{"formula": "Co-Rh-Pt compound CoRh₆Pt₅", "sg": "#71", "xc": "r2SCAN", "magnetic moment on the cobalt atom [μ_B]": 2.35}
{"formula": "LiUI4", "sg": "C2/m", "xc": "HSE06", "calculated VBM–CBM gap [eV]": 2.06}
{"formula": "C₁₆H₂₆O₂S₂", "sg": "#2", "xc": "r²SCAN+SOC", "SOC-corrected r2SCAN band gap [eV]": 3.76}
{"formula": "rubidium lanthanum cadmium sulfide RbLaCdS₃", "sg": "#63", "xc": "r²SCAN+rVV10 shifted to the HSE06 gap", "optical absorption edge at 1 μm⁻¹ (direct transitions only) [eV]": 3.58, "calculated E_onset − E_g [eV]": 0.06, "optical absorption edge at 10 μm⁻¹ (direct transitions only) [eV]": 4.21, "coefficient of direct absorption for 589 nm light [per μm]": 0.00, "ideal solar cell efficiency η (thickness L = 0.5 μm, direct absorption) [%]": 0.9}
{"formula": "BaCa3Si10O6N12", "sg": "P1", "xc": "r2SCAN", "C11 [GPa]": 296, "C12 [GPa]": 72.5, "C13 [GPa]": 66.1, "C22 [GPa]": 247, "C23 [GPa]": 100, "C33 [GPa]": 299}
{"formula": "Sc-Rh-Au compound Sc₄Rh₃Au", "sg": "#123", "xc": "r2SCAN", "ρ × λ (worst axis) [×10⁻¹⁶ Ω m²]": 16.2}
{"formula": "potassium cerium plutonium sulfide K₂CePu₂S₆", "sg": "#12", "xc": "r²SCAN+rVV10", "formation energy [eV atom⁻¹]": -1.98}
{"formula": "SrZnO2", "sg": "I-42d", "observed": "SrZnO2 (Pnma): band gap = 3.95 eV (nanostructure, optical absorption edge)", "xc": "HSE06", "calculated VBM–CBM gap [eV]": 3.57}
{"formula": "Fe₇Si₄O₁₆", "sg": "#14", "xc": "r²SCAN+U shifted to the HSE06 gap", "calculated E_onset − E_g [eV]": 0.29, "optical absorption edge at 10 μm⁻¹ (direct transitions only) [eV]": 3.96, "coefficient of direct absorption for 589 nm light [per μm]": 0.90, "ideal solar cell efficiency η (thickness L = 0.5 μm, direct absorption) [%]": 11.3}
{"formula": "NaSrLaF6", "sg": "P3", "xc": "r2SCAN", "r2SCAN E_g w/o SOC [eV]": 7.39}
{"formula": "hydrogen iodide", "sg": "#15", "xc": "HSE06", "calculated lowest direct bandgap [eV]": 4.23, "bandgap calculated with spin–orbit coupling (SOC) [eV]": 3.99, "calculated min. direct gap (incl. SOC) [eV]": 3.99}
{"formula": "Cs3Pb2PaTe6", "sg": "C2/m", "xc": "r²SCAN+rVV10", "number of electrons in occupied 5p states per Cs atom": 6.0, "mean energy of the filled cesium 5p states measured from the valence band edge [eV]": -8.56, "number of electrons in occupied 6s states per Pb atom": 2.0, "mean energy of the filled lead 6s states measured from the valence band edge [eV]": -7.00, "number of electrons in occupied 6p states per Pb atom": 1.7, "number of electrons in occupied 6d states per Pa atom": 2.8}